Simulation summary

When zinc-blende GeSi (F-43m) is calculated with r2SCAN0, the average volume per atom is 21.0 Å^3/atom. We ran AFQMC on cohesion (with the RPA's size correction) on monoclinic AgZnGaS3 (Cm) and found that its atomisation energy per atom calculated with AFQMC is 3.473 eV per atom and its fraction of the cohesive energy due to electron correlation is 41 %. We ran r2SCAN on tetragonal CaPbN2 (P-4m2) (without spin polarization) and found that its G-modulus is 22.1 GPa and its tensile modulus is 61.5 GPa. When Sc2TiO5 (Cmc21) is calculated with HSE06, the calculated band gap is 4.98 eV. We ran r2SCAN on chalcopyrite ZnGeAs2 (I-42d) and found that its total magnetic moment per atom is 0.00 μB per atom. When the (4 0 -1) face of monoclinic KBi5S8 (C2/m) is calculated with r2SCAN, the surface energy γ is 0.19 J/m2. In the lab, ZnP2 (P43212) shows a smallest direct gap of 2.46 eV (optical spectra). We ran HSE06 on tetragonal ZnP2 and found that its calculated minimum direct band gap is 2.28 eV. We ran r2SCAN+rVV10 on rhombohedral Mg3Ga2Se6 (R3) and found that its G-modulus is 17 GPa and its tensile modulus is 44 GPa. When trigonal PbSiTe3 (P-31m) is calculated with r2SCAN+rVV10, the E_f is -0.20 eV per atom. We ran AFQMC on the volume (with the RPA's size correction) on MgGeAs2 (I-42d) and found that its auxiliary-field QMC bulk modulus B is 63.3 GPa, its volume from auxiliary-field quantum Monte Carlo is 24.52 Å^3/atom and its AFQMC volume correction is -0.6 %. In experiments on Zr0.5Nb0.5C (alloy, Fm-3m), the Young's modulus is 451 GPa (before irradiation). We ran r2SCAN on ZrNbC2 (R-3m) and found that its G-modulus is 198 GPa and its tensile modulus is 477 GPa. In the lab, Mn2V2O7 (C2/m) shows a band gap of 1.75 eV (beta, monoclinic thortveitite-like, powder, UV-vis diffuse reflectance). When thortveitite-type Mn2V2O7 is calculated with HSE06, the calculated band gap is 2.87 eV. We ran AFQMC on cohesion (with the RPA's size correction) on tetragonal Ag2MgGeS4 (P-42m) and found that its atomisation energy per atom calculated with AFQMC is 3.568 eV per atom and its fraction of the cohesive energy due to electron correlation is 43 %. When trigonal CaIn2C2 (P-3m1) is calculated with r2SCAN, the calculated density is 5.89 g/cc and the cohesive energy is 4.00 eV per atom. When monoclinic Ca3MgSi2O8 (P2_1/c) is calculated with r2SCAN, the total magnetic moment per atom is 0.00 μB per atom. We ran a learned potential, harmonic, on a structure that the potential relaxed and DFT didn't on orthorhombic CdZn2O3 (Cmc2_1) and found that its frequency of the softest zone-centre optic mode with a machine-learning interatomic potential (negative when imaginary) is 81 cm^-1, its MLIP highest zone-center phonon frequency without the non-analytical correction is 556 cm^-1, its lowest phonon frequency at cell-doubling wavevectors from a machine-learning potential (negative if imaginary) is 54 cm^-1, its MLIP minimum phonon frequency ω_min (negative if imaginary, otherwise 0) is 0 cm^-1, its highest phonon frequency from a machine-learned interatomic potential is 591 cm^-1 and its first moment of the normalised phonon DOS from a machine-learned potential is 310 cm^-1. We ran r2SCAN on anti-K2NiF4-type Sr4P2O and found that its r2SCAN high-frequency relative permittivity is 6.33. When Y2Cu2O5 (Pna21) is calculated with HSE06, the calculated band gap is 3.60 eV. We ran r2SCAN on the (1 0 5) face of tetragonal MgNi2Si2 (I4/mmm) (without spin polarization) and found that its electron work function is 4.18 eV. When the (1 1 2) face of TiNiSi-type ScRuSi is calculated with r2SCAN, the electron work function is 4.14 eV. We ran r2SCAN on rhombohedral ZnInPS (R3m) and found that its calculated density is 4.40 g/cc, its energy above the convex hull of competing phases is 67 meV per atom and its cohesive energy is 3.17 eV per atom. When monoclinic Sc3NiSi3 (C2/m) is calculated with r2SCAN, the average volume per atom is 16.7 Å^3/atom. We ran DD-RSH-CAM with spin-orbit coupling on Sr2BN2Br (R-3m) and found that its calculated difference between the lowest direct and fundamental band gaps (E_dir − E_g) in DD-RSH-CAM is 0.49 eV. When the (0 1 1) face of orthorhombic ZnSnSbP (I2_12_12_1) is calculated with r2SCAN+rVV10, the surface energy γ is 0.75 J/m2. We ran r2SCAN+rVV10 on trigonal TmCoBr (P-3m1) (remark: 4f moments left out; the magnetic order is undecided) and found that its total magnetic moment per atom is 0.36 μB per atom. We ran r2SCAN+U on langasite-type Sr3Fe3TaSi2O14 (remark: the magnetic order is undecided) and found that its total magnetic moment per atom is 0.22 μB per atom. As measured, Cs3OCl (Pnma) has a volume of 34.30 Å³/atom (diffraction). We ran r2SCAN on orthorhombic Cs3OCl (Pnma) and found that its average volume per atom is 34.8 Å^3/atom. We ran r2SCAN+rVV10 on orthorhombic SrInI3 (Cmcm) and found that its E_f is -1.35 eV per atom. We ran r2SCAN on HfZr3C2 (P-3m1) and found that its total magnetic moment per atom is 0.00 μB per atom. We ran revTPSS on CeNi6Zn6 (Immm) and found that its calculated density is 8.70 g/cc and its D(E_F) is 0.57 per eV per atom. We ran r2SCAN on orthorhombic Cu2GeTeS2 (Imm2) and found that its bulk elastic modulus is 71 GPa. In the lab, MnS (alabandite, Fm-3m) shows a bulk modulus of 72 GPa (powder, isothermal, static compression). When β-MnS (F-43m) is calculated with r2SCAN+rVV10, the bulk elastic modulus is 62 GPa.